DFT results

Within r2SCAN+rVV10, MnAlSi (Fdd2) is found to have a magnetic moment of 0.00 Bohr magnetons per atom. Within GGA-PBE, ZrSBr (No. 59) is found to have a calculated band gap of 0.00 eV. ScMoC2 (P63/mmc) was studied in linear response in PBEsol, where its electron-phonon coupling strength equals 1.81. Rh3In (No. 194) was studied in phonons alone in r2SCAN, at 300 K, where its r2SCAN electron mean free path at 300 K equals 7.7 nm. KAgSe (No. 129) was studied in r²SCAN, where its Fröhlich polaron coupling constant α_e of conduction-band electrons equals 1.29, its E_b of the large electron polaron equals 22.8 meV, its hole Fröhlich coupling constant α equals 3.15, its hole Fröhlich polaron binding energy E_pol equals 58.1 meV, its mode-averaged longitudinal polar-optical phonon energy equals 17 meV and its electronic dielectric constant used for the polaron calculation equals 5.51. Within LDA, Cs2Sn2O3 (No. 59) is found to have a V/N of 24.0 Å³/atom. When Cs2Sn2O3 (Pnma) is measured, the volume is 26.63 Å³/atom (diffraction). CaHgGe (P63/mmc) was studied in r²SCAN, where its solar absorptivity of a planar surface equals 44 %, its Q_LSP (−ε′/ε″) at 633 nm equals 0.00, its reflectance (633 nm) equals 54 % and its visible light transmittance of a film 10 nm thick equals 16 %. Within r2SCAN+rVV10, Na2GeAs2 (No. 72) is found to have a V/N of 24.7 Å³/atom. Within r2SCAN+rVV10, vacancy-ordered double perovskite Cs2TeCl6 is found to have a calculated density of 3.60 g/cc, a decomposition energy (negative if stable) of -107 meV per atom and an E_coh per atom of 2.94 eV atom⁻¹. In experiments on it, the density is 3.5 g/cm³ (K2PtCl6 type, 298 K, pycnometry in CCl4). TaSiTe (No. 129) was studied in GGA-PBEsol, where its magnetic moment equals 0.00 Bohr magnetons per atom. K2SbAsSe4 (No. 5) was studied in r2SCAN+rVV10, where its calculated density equals 3.88 g/cc, its decomposition energy (negative if stable) equals 21 meV per atom and its E_coh per atom equals 3.06 eV atom⁻¹. MgZr2ON2 (No. 139) was studied in GGA-PBE, where its V/N equals 11.6 Å³/atom. CeThO4 (R-3m) was studied in r²SCAN, where its calculated density equals 8.60 g/cc, its decomposition energy (negative if stable) equals 9 meV per atom and its E_coh per atom equals 7.49 eV atom⁻¹. LiAl(SO4)2 (C2/m) was studied in r²SCAN, where its calculated density equals 2.90 g/cc, its decomposition energy (negative if stable) equals 18 meV per atom and its E_coh per atom equals 4.82 eV atom⁻¹. Within r²SCAN, YZn4Al4P8 (No. 156) is found to have a V/N of 19.9 Å³/atom. Pb2(BO3)F (No. 146) was studied in r²SCAN, where its calculated density equals 7.53 g/cc and its E_coh per atom equals 5.03 eV atom⁻¹. Within r²SCAN, LaPt2Si (No. 63) is found to have a magnetic moment of 0.00 Bohr magnetons per atom. Within r²SCAN, NbVO5 (No. 9) is found to have a d_h of 9.9 pC/N, a max. piezoelectric shear coefficient d_shear of 27.6 pC/N and a maximum thickness-shear electromechanical coupling coefficient k² of 12.2 %. Within r²SCAN, BaBe2Si2 (No. 139) is found to have a ΔH_f of -0.12 eV atom⁻¹. RbSeO2F (Pc) was studied in r²SCAN, where its magnetic moment equals 0.00 Bohr magnetons per atom. Within r²SCAN, MgNb2MoH4 (No. 123) is found to have a calculated band gap of 0.00 eV. Within r²SCAN, VO2F (No. 9) is found to have an electronic contribution to the dielectric constant of 4.78, a lowest zone-centre optical mode frequency of 73 cm^-1, a maximum zone-center phonon frequency with LO-TO splitting of 1054 cm^-1 and an average frequency of the IR-active modes of 164 cm^-1. BaNdO(BO3) (No. 189) was studied in r²SCAN, where its highest piezoelectric coupling k² for thickness-longitudinal vibration equals 2.4 %, its largest d_33 over all crystal orientations equals 7.9 pC/N, its maximum longitudinal piezoelectric stress coefficient equals 0.84 C m⁻², its maximum effective transverse piezoelectric coefficient e31,f equals 1.13 C m⁻², its largest g_33 over all crystal orientations equals 41.7 mV m/N and its largest ratio of the squared effective piezoelectric coefficient e31,f to the absolute permittivity equals 7.1 GPa. Within r²SCAN, LaPtSb (No. 216) is found to have a V/N of 26.7 Å³/atom. Within a learned potential, quasi-harmonic to first order, on a structure that the potential relaxed and DFT didn't, Y2Au2Bi (P42/mnm) is found to have a MLIP-predicted CLTE at T = 300 K, averaged over the three axes of 14.1 10⁻⁶/K, a mean Grüneisen constant at 300 K using a machine-learned force field of 2.11, a constant-volume temperature derivative of pressure at 300 K from a machine-learned force field of 3.64 MPa/K, a linear thermal expansion coefficient along the a axis at 300 K from a machine-learning potential of 10.2 10⁻⁶/K, a MLIP-predicted axial thermal expansion coefficient α_b at 300 K of 10.2 10⁻⁶/K and an axial thermal expansivity (1/c)(dc/dT) at 300 K from an ML potential of 21.9 10⁻⁶/K. Within r²SCAN, CsRuHgAs (No. 63) is found to have a calculated density of 6.94 g/cc, a decomposition energy (negative if stable) of 18 meV per atom, an E_coh per atom of 2.98 eV atom⁻¹ and a density of states at the Fermi level of 0.45 per eV per atom. Hf2TiS6 (No. 162) was studied in r2SCAN+rVV10 (remark: without LO-TO splitting), where its highest phonon wavenumber at q = 0 (without LO–TO splitting) equals 343 cm^-1. Within r²SCAN, Na2HgSe2 (Ibam) is found to have an electronic contribution to the dielectric constant of 5.75. SrHgSbH (No. 129) was studied in r²SCAN, where its ΔH_f equals -0.52 eV atom⁻¹. ScVGeH (No. 139) was studied in r²SCAN, where its magnetic moment equals 0.00 Bohr magnetons per atom. CaMgC6P (No. 156) (wavelength: 633, thickness: 10) was studied in r²SCAN, where its b* value equals -10, its CIELAB chroma equals 10, its solar absorptivity of a planar surface equals 58 %, its luminous transmittance T_lum at a film thickness of 10 nm equals 83 % and its bandwidth of hyperbolic dispersion equals 1.46 eV. Ca2Hg3Zn2F10 (P-1) was studied in r2SCAN with independent particles and HSE06's gap, where absorption reaches 1 per μm (remark: by direct transitions alone, 0.32 eV above the indirect gap), where its optical absorption edge taken at α = 1 μm⁻¹ equals 3.35 eV.